Simulation summary

| formula | space group | case | method | remark | result | measured |
|---|---|---|---|---|---|---|
| orthorhombic MgZnSiS4 | Imma, #74 | - | BEEF-vdW | - | longitudinal speed of sound in a polycrystal 6.339 km/s; transverse speed of sound in a polycrystal 3.363 km/s; elastic Debye temperature 420.9 K | - |
| hexagonal WMo3Se8 | P-6m2, #187 | -0.75% uniaxial strain along [11-20] | AK13 | - | calculated smallest direct gap 1.268 eV | - |
| tetragonal ZnScZr2 | P4mm, #99 | - | MACE-MPA-0 (machine-learned potential) | - | elastic constant C44 55.93 GPa; Poisson's ratio (Hill average) 0.303; longitudinal speed of sound in a polycrystal 4.529 km/s; transverse speed of sound in a polycrystal 2.407 km/s; elastic Debye temperature 289.8 K | - |
| tetragonal Li2AgZn | P4/mmm, #123 | at 6 GPa | HSE | without LO-TO splitting | highest zone-center phonon frequency 431 cm⁻¹ | - |
| tetragonal Sr2NaLaIr | P4/mmm, #123 | on the lattice of Sr2CaLaIr | HISS | - | density of states within about 0.2 eV of the Fermi level 0.507 states/eV per atom | - |
| monoclinic CdInGaSe2Te2 | C2, #5 | - | optB88-vdW | - | volume 31.6 Å³ per atom | - |
| trigonal Li2SnSTe2 | P3m1, #156 | - | GGA-PBEsol | - | volume 22.9 Å³ per atom | - |
| rhombohedral Mg4ZnS3Se2 | R3m, #160 | -0.5% biaxial strain in the (0001) plane | LDA+U | - | volume 22.3 Å³ per atom | - |
| cubic boron arsenide | - | +3% uniaxial strain along [001] | HSE | - | density 5.142 g/cm³; mean distance to the nearest neighbour 2.080 Å; shortest distance from As to its first shell of neighbours 2.080 Å; longest distance from As to its first shell of neighbours 2.080 Å; mean transverse strain -0.520 % | unstrained BAs (zincblende, F-43m): density = 5.22 g/cm³ (300 K) |
| triclinic Ba2Ca2GaSn | P-1, #2 | - | BEEF-vdW | - | formation energy -0.37 eV per atom | - |
| tetragonal K2MnCl5Br | I4mm, #107 | - | r²SCAN | - | formation energy -1.68 eV per atom | - |
| tetragonal MgCdO2 | I-42d, #122 | at 12 GPa | GW (G0W0@r²SCAN) | - | calculated band gap 3.15 eV | - |
| tetragonal FeIr3 | I4/mmm, #139 | - | SevenNet-l3i5 (machine-learned potential) | - | formation energy -0.02 eV per atom | - |
| rhombohedral TaV5C3 | R3, #146 | - | HSE | - | calculated band gap 0.00 eV | - |
| rhombohedral Cd4Zn3S5Te2 | R3m, #160 | +1% biaxial strain in the (0001) plane | r²SCAN | - | energy relative to the unstrained cell 1.499 meV/atom; mean in-plane stress, positive in tension 0.934 GPa | - |
| monoclinic Ca4Pd4ZnCd | C2/m, #12 | - | MS0 | - | density of states within about 0.2 eV of the Fermi level 0.399 states/eV per atom | - |
| two-layer pseudowollastonite (CaSiO3) | C2/c | +2.4% uniaxial strain along [001] | HSE06+BSE | - | refractive index at 589 nm with excitons 1.717 | unstrained CaSiO3 (pseudowollastonite, C2/c): refractive index = 1.611 (at 589 nm) |
| orthorhombic platinum digermanide | Pnnm, #58 | +2% biaxial strain in the (001) plane | HSE | - | volume 17.9 Å³ per atom | unstrained PtGe2 (Pnnm): volume = 17.39 Å³/atom (diffraction) |
| trigonal MgCd3Te4 | P3m1, #156 | on the lattice of MgZn3Te4 | evGW0@r²SCAN | - | calculated band gap 2.70 eV | - |
| rhombohedral SrMgInZn | R3m, #160 | - | BEEF-vdW | - | calculated band gap 0.00 eV | - |
| monoclinic PdTeSe | P21/c, #14 | -0.8% uniaxial strain along [010] | rVV10 | - | lowest optical phonon at the zone centre (negative if imaginary) 48.16 cm⁻¹ | - |
| orthorhombic Na3HF2 | Immm, #71 | - | r²SCAN | - | calculated smallest direct gap 6.065 eV | - |
| CdSb-type zinc monoarsenide | - | at 8 GPa | r²SCAN | - | longest distance from As to its first shell of neighbours 2.593 Å; change in volume -8.563 % | - |
| Mn2FeCoAl8 | I4/mmm | - | HSE | doubtful | formation energy -0.03 eV per atom | - |